Calculated properties

crystal  space group  system  experiment  method  remark  result
tetragonal RuAl2  I4/mmm  -  -  Boltzmann transport at a constant relaxation time (r²SCAN's bands fitted to HSE06's, with spin-orbit coupling)  -  complexity factor (p-type, 10²⁰ carriers/cm³, 600 K) 4.8
monoclinic In2P2O7  P21/c  -  -  r²SCAN+rVV10  -  crystallographic density Dx 4.24 g/cm3; energy above the convex hull of competing phases 54 meV per atom; cohesive energy per atom 5.10 eV/atom
monoclinic CuMoO4  P21/c  -  -  r²SCAN+U  -  computed band gap 2.02 eV
monoclinic Lu2Sc2SiBiTe2  C2/m  -  -  DFT (r2SCAN)  -  bulk modulus B0 65 GPa
rhombohedral CsBa2Pd2Si15  R3  gap: HSE06  -  r²SCAN, with independent particles  -  thickness giving an optical density (OD) of 3 at a wavelength of 193 nm 47 nm; 193 nm refractive index (RI) of the film 1.00; extinction coefficient k of the film at 193 nm 2.38
hexagonal SrBi4Si3O13  P63  temperature: 300  -  DFT (r2SCAN)  -  lattice thermal conductivity along [001] at 300 K obtained by solving the BTE with r2SCAN force constants 0.81 W/m·K
Ac2BiO2  Cmce  -  -  r²SCAN+rVV10  -  volume 25.8 Å³ per atom
delafossite AgAlO2  R-3m  carriers: holes  -  PBEsol, with HSE06's band energies  not converged  hole mobility μh along the most favorable axis, calculated with full matrix elements 28 cm²/Vs; in-plane hole mobility (ab plane of a tetragonal, trigonal or hexagonal crystal) 28 cm²/Vs; c-axis hole mobility (tetragonal, trigonal or hexagonal crystal) 26 cm²/Vs; product of the hole mobility and the 3/2 power of the relative DOS effective mass 730 cm²/Vs; τm (holes) 20 fs
rhombohedral Sc2BiS(10-14)  R-3m  -  -  DFT (r2SCAN)  -  vacuum work function 3.60 eV
Mg2Hg  I4/mmm  -  -  r²SCAN, from the optical spectrum  -  free-carrier plasma energy 6.84 eV
CsCdP7  R3  -  -  r²SCANh  -  computed band gap 2.29 eV
orthorhombic As2Te3  Pnn2  -  As2Te3 (C2/m): bulk modulus 24 GPa (powder, high-pressure X-ray diffraction)  r²SCAN+rVV10  -  bulk modulus B0 19 GPa
tetragonal GaAsSe4  I-4  temperature: 900, bands: hse06, carriers: electrons, doping: 19  -  phonons at Γ and the response to a field (r²SCAN+rVV10)  -  zero-frequency dielectric constant ε(0) given to AMSET 11.1; effective polar-mode energy Epo 16 meV
Tc7C  R-3  -  -  DFT (r2SCAN)  -  bulk modulus B0 320 GPa
hexagonal ZrTaB4  P6/mmm  -  -  DFT (r2SCAN)  -  logarithmic average phonon frequency ω_log in r2SCAN 36.0 meV; London magnetic penetration depth of the defect-free crystal from r2SCAN 32 nm; ξ0 (clean limit, r2SCAN) 1904 nm; λep⟨(ħω)²⟩ with the r²SCAN functional 1066 meV²
rhombohedral Ag3Mg2O3  R-3m  -  -  DFT (r2SCAN)  -  computed band gap 0.00 eV